According to r2SCAN+rVV10+SOC, Ir2Sn2SeS (Pc) (-2.4% biaxial strain in the (010) plane) has a computed lowest direct bandgap of 0.803 eV.
At the r2SCAN level, intermetallic YAgCd (C2/m) (remark: doubtful: it relaxed to a cell whose proportions differ from the given one's by over 8%) shows an average volume per atom of 23.0 Å³/atom.
At the LAK level, Ca2BiSbO6 (C2/m) shows an average volume per atom of 14.2 Å³/atom.
At the HSE06 level, Ca2NiN2 (calcium nickel nitride) (C2/m) (under uniaxial strain of -1% in the [010] direction) (remark: doubtful) shows a computed lowest direct bandgap of 0.652 eV.
Experiment gives unstrained BaZn2As2 (Pnma) a volume of 23.19 Å³/atom (diffraction). At the LDA level, BaZn2As2 (P-3m1) (+1% biaxial strain in the (0001) plane) shows an average volume per atom of 23.2 Å³/atom.
At the PBEsol level, Ga4AlSb5 (Cm) (-1.6% biaxial strain in the (11-20) plane) shows an average volume per atom of 28.1 Å³/atom.
When Al2O3 (C2/m) is measured, a = 11.86, c = 5.63 Å (powder, X-ray diffraction, on the paper's own axes). When unstrained Al2O3 (θ, C2/m) is measured, the density is 3.56 g/cm³ (293 K). According to HSE06, theta-aluminum oxide (under uniaxial strain of +2.4% in the [100] direction) has a unit-cell parameter a of 12.08 angstrom, a unit-cell parameter b of 2.892 angstrom, a lattice parameter c of 5.577 angstrom, a mass per unit volume of 3.582 g/cc, a ⟨d_NN⟩ of 1.786 angstrom and a shortest bond length from O to its first coordination sphere of 1.753 angstrom.
At the r2SCAN+D3(BJ) level, InGa3Te2Se2 (Cm) shows an effective mass of electrons of 0.12 m_e.
Measurements on unstrained NaSn2As2 (R-3m) find a volume of 25.55 Å³/atom (diffraction). At the r2SCAN level, NaSn2As2 (sodium tin arsenide) (R-3m) (under uniaxial strain of -1.5% in the [1-100] direction) shows an average volume per atom of 25.8 Å³/atom.
According to HSE06, intermetallic PtZn7Ni (Fmm2) has an average volume per atom of 14.0 Å³/atom.
When WSe2 (monolayer, P63/mmc) is measured, the hole mass is 0.45 m_e (monolayer, temperature dependence of Shubnikov-de Haas oscillation amplitude). According to GFN1-xTB (tight binding), WSe2 (tungsten diselenide) (P-6m2) (+3% isotropic strain within the (0001) plane) (remark: doubtful: it relaxed to a cell whose proportions differ from the given one's by over 8%) has a hole effective mass m_h* harmonically averaged over directions of 0.694 m_e, an energy relative to the unstrained structure of 20.29 meV atom⁻¹ and a mean in-plane stress (negative in compression) of 5.306 GPa.
At the MACE-MPA-0 (machine-learned potential) level, AgAlS2 (silver aluminium sulfide) (Pna21) shows a heat of formation of -0.77 eV/atom.